ordered ZnS0.5Se0.5 (space group P3m1, trigonal) / PBE / G_VRH 29.27 GPa / VRH Young's modulus 75.96 GPa / c11 104.1 GPa / c12 46.32 GPa / c13 34.69 GPa
Rb2PtC2 (space group P-3m1, trigonal) / LDA / mean atomic volume 24.4 Å³ per atom [observed: volume 26.08 Å³/atom (diffraction)]
ordered Sn0.25Si0.75 (space group Fmm2, orthorhombic) / PBEsol / mean atomic volume 24.6 Å³ per atom
In3GaSe4 (space group I-42m), +1% biaxial strain in the (001) plane, other dimensions held / LDA / energy relative to the unstrained structure 1.125 meV per atom / mean in-plane stress σ_∥ (positive = tensile) 0.716 GPa